First-principles data

With DFT-HSE06, we obtain for NiSi (Pmmn) a volume of 11.3 Å³/atom. When NiSi (Pnma) is measured, the volume is 12.10 Å³/atom (diffraction).

Calculations on the point defect V_Cs⁰ in Cs2LiCoC6N6 (Fm-3m) (32-atom cell, μ_i = μ_i(pure element)) with MACE-MPA-0 (machine-learned potential) yield a defect formation energy of 3.80 eV.